DFT results

| Crystal | Space group | System | Method | Remark | Result | measured |
|---|---|---|---|---|---|---|
| monoclinic Pb2CrSbO6 | C2/m | - | LDA+U | - | net spin moment 0.3 μB/atom | - |
| tetragonal TaNb2Mo3 intermetallic | P4/mmm | - | PBEsol | - | elastic constant C33 418.2 GPa; elastic constant C44 73.08 GPa; Drude plasma energy ħω_p averaged over directions 8.052 eV; in-plane Drude plasma frequency 8.261 eV; unscreened plasma frequency along c 7.617 eV; bulk resistivity × MFP, directional mean 6.590 10⁻¹⁶ Ω m² | - |
| orthorhombic ZnPbHgSnS4 | Pmm2 | - | PBEsol | - | volume per atom 22 Å3/atom | - |
| hexagonal Li10N3Br | P-6m2 | (0001) in-plane biaxial strain of +1% | r2SCAN | - | strain energy per atom 0.638 meV atom⁻¹; direction-averaged in-plane stress σ_ip (positive for tension) 1.300 GPa | - |
| AgTlTe | P-6m2 | - | MACE-MPA-0 (machine-learned potential) | - | θ_D from elastic constants 113.5 K | - |
| monoclinic Na4AgF4Br | Cm | - | LDA | doubtful: the cell and its end members may not have kept one structure | alloy formation enthalpy from the I4/m parent compounds Ag5F4Br and Na5F4Br -4.975 meV atom⁻¹ | - |
| KBe2BO3F2 | R32 | - | r2SCAN | - | volume per atom 12 Å3/atom | volume = 11.78 Å³/atom (diffraction) |
| orthorhombic BSe | Fmm2 | - | PBEsol+D3(BJ) | - | lowest zone-center optical phonon frequency (negative if imaginary) 115.5 cm^-1 | - |